Simulation summary

Formula & Space group & System & Theory & Remark & Bulk modulus [GPa] & experimental value \\
\hline
ordered Cs$_{0.5}$K$_{0.5}$CdAs$_{0.75}$P$_{0.25}$ & Cm, monoclinic & - & PBEsol & - & 29 & - \\
ordered Ca$_{2}$Si$_{0.5}$Ge$_{0.5}$O$_{4}$ & F222, orthorhombic & - & HISS & - & 107 & - \\
ZrO2 & P42/nmc & at 5 GPa & PBEsol & - & 217 & ZrO2 (P21/c) at ambient pressure: bulk modulus = 187 GPa (single crystal, average of single-crystal elastic constants from Brillouin scattering) \\
ordered Ba$_{0.375}$Sr$_{0.625}$Sn$_{2}$ & Pm, monoclinic & - & PET-OMAD-S (machine-learned potential) & - & 26 & - \\
Ba2CaCdC4O12 & Pm & - & SevenNet-l3i5+D3(BJ) (machine-learned potential) & doubtful: the cell is unstable against strain in DFT & 61 & - \\
AgCuSi & F$\bar{4}$3m, cubic & - & SevenNet-l3i5 (machine-learned potential) & - & 103 & - \\
Sn2SiGe2 & R3m & - & PET-OMat-S (machine-learned potential) & - & 48 & - \\
Pt$_{3}$SiGe & Cmcm, orthorhombic & - & PBEsol & - & 206 & - \\
TiNi3Al2 & P4/mmm & - & r2SCAN & - & 174 & - \\
Cu$_{4}$SO$_{3}$ & I$\bar{4}$2m, tetragonal & - & MACE-MPA-0 (machine-learned potential) & - & 114 & - \\
RhNi2Al3 & P4/mmm & - & PET-OMat-S (machine-learned potential) & - & 168 & - \\
BaSe$_{2}$Te & Cc, monoclinic & - & PBEsol & - & 18 & - \\